DFT results

At the MACE-MPA-0 (machine-learned potential) level, Ge$_{3}$N$_{4}$ (I-43d, #220) shows a K$_{0}$ of 180 GPa. Experimentally, Ge3N4 (γ, spinel, Fd-3m) has a bulk modulus of 295 GPa (equation of state). According to SevenNet-l3i5 (machine-learned potential), ordered Zr$_{0.25}$Ti$_{0.75}$Si (Pmmm, #47) (+1% uniaxial strain along [100]) has an E$_{strained}$ − E$_{unstrained}$ of 0.105 meV/atom and a uniaxial stress (+ tensile, − compressive) of 0.202 GPa. According to revPBE, ZrPbSrBaO$_{6}$ (F-43m, #216) has a conduction-band effective mass of 0.38 m_e. At the HSE06@PBE level, YH$_{2}$F (P4/mmm, #123) (at 3 GPa) shows a theoretical bandgap of 3.59 eV. At the SCAN level, CaTi2O4-type Al$_{2}$MgO$_{4}$ (remark: doubtful: it includes the strain energy of another functional's geometry) shows an energy difference ΔE with respect to the R3m phase of 49.86 meV/atom. According to PBE+D3(BJ), SiSe$_{2}$ (P6$_{2}$22, #180) (remark: without LO-TO splitting) has a highest optical phonon frequency at Γ of 475 cm⁻¹. In the lab, SiSe2 (bulk chain structure of edge-sharing tetrahedra, Ibam) shows a highest zone-centre phonon of 515 cm⁻¹ (Raman). At the r²SCAN level, Sn$_{3}$CO$_{8}$ (C2, #5) shows a lowest Γ-point phonon frequency excluding acoustic modes (imaginary reported as negative) of 66.84 cm⁻¹. At the PBE level, Ti$_{4}$LaSr$_{2}$NaO$_{12}$ (P-42m, #111) (+0.8% biaxial strain in the (001) plane) shows a cell length a of 5.565 Å, a c-axis length of 7.846 Å, a ρ of 4.925 g/cm3, a mean nearest-neighbor separation of 2.096 Å, a d$_{min}$(La–first shell) of 2.541 Å and a distance from lanthanum to the furthest atom in its first coordination sphere of 2.924 Å. At the r²SCAN level, CuLaSTe (P2$_{1}$/c, #14) (+0.75% biaxial strain in the (010) plane) shows a volume of 24.0 Å³/atom. Measurements on unstrained CuLaSTe (P21/c) find a volume of 23.46 Å³/atom (153 K, diffraction). According to HSE06@PBE, ordered Ga$_{0.75}$Al$_{0.25}$N (Pm, #6) (-0.75% biaxial strain in the (001) plane) has a theoretical minimum direct band gap of 3.542 eV. Experimentally, Ga0.75Al0.25N (alloy, P63mc) has a band gap of 3.95 eV (film, 106 nm, 300 K, spectroscopic ellipsometry). At the PBEsol level, TiCs$_{2}$F$_{6}$ (P-3m1, #164) shows a theoretical minimum direct band gap of 5.060 eV. According to PBEsol, ordered Si$_{0.5}$Ge$_{0.375}$Sn$_{0.125}$ (Pm, #6) (-1% biaxial strain in the (001) plane) has a distance from tin to the furthest atom in its first coordination sphere of 2.601 Å and a (001) out-of-plane strain of 0.589 %. According to RPBE, a nanosheet of CdF$_{2}$ (+3.2% uniaxial strain along a shortest lattice vector) has a lowest Γ-point phonon frequency excluding acoustic modes (imaginary reported as negative) of 210.3 cm⁻¹. At the rev-vdW-DF2 level, GeBi$_{3}$GaTe$_{7}$ (P3m1, #156) shows an electronic DOS in a window of about ±0.4 eV centered on the Fermi energy of 0.254 states/eV per atom. According to r²SCAN, ordered Sb$_{2}$Se$_{0.75}$Te$_{0.25}$ (P3m1, #156) (-1.2% biaxial strain in the (0001) plane) has an E$_{strained}$ − E$_{unstrained}$ of 1.597 meV/atom and a mean in-plane normal stress in the tension-positive convention of -0.843 GPa. At the PBE+D3 level, Al2PAs (P-4m2) (+3% shear strain between [001] and [110]) shows an E$_{strained}$ − E$_{unstrained}$ of 3.446 meV/atom and a tangential stress of 1.684 GPa. At the PBE level, GaMn$_{6}$LuGe$_{5}$ (P6mm, #183) shows a volume of 14.4 Å³/atom. According to PBE+D3(BJ), GaS (R-3m, #166) (-2% uniaxial strain along [1-100]) (remark: without LO-TO splitting) has a highest optical phonon frequency at Γ of 373 cm⁻¹. Experiment gives GaS (3R rhombohedral R-3m) a highest zone-centre phonon of 362 cm⁻¹ (film, Raman). According to PBEsol, AuCoErB$_{2}$ (I-4m2, #119) has a heat of formation of -0.27 eV atom⁻¹. At the PBE level, AlNi (P2$_{1}$3, #198) shows a volume of 12.4 Å³/atom. As measured, AlNi (Pm-3m) has a volume of 11.96 Å³/atom (diffraction). According to LDA, B2 AgMg (Pm-3m) (on the lattice of AgCd) has a mean nearest-neighbor separation of 2.832 Å and an average of the 8 shortest interatomic distances from the Mg site of 2.832 Å. According to PBEsol, ordered Rb$_{0.5}$Na$_{0.5}$HO (Pm, #6) (-2% uniaxial strain along [001]) has a lowest Γ-point phonon frequency excluding acoustic modes (imaginary reported as negative) of -204.2 cm⁻¹ and a relative permittivity ε$_{r}$ (electronic contribution, averaged over directions) of 2.352. At the PBE level, ordered Na$_{0.5}$Li$_{0.5}$ScTe$_{2}$ (P4/mmm, #123) (remark: without LO-TO splitting) shows a highest optical phonon frequency at Γ of 246 cm⁻¹. At the r²SCAN level, ordered Hf$_{1.5}$Ti$_{1.5}$C$_{2}$ (P3m1, #156) (at 16 GPa) shows an electronic DOS in a window of about ±0.2 eV centered on the Fermi energy of 0.349 states/eV per atom.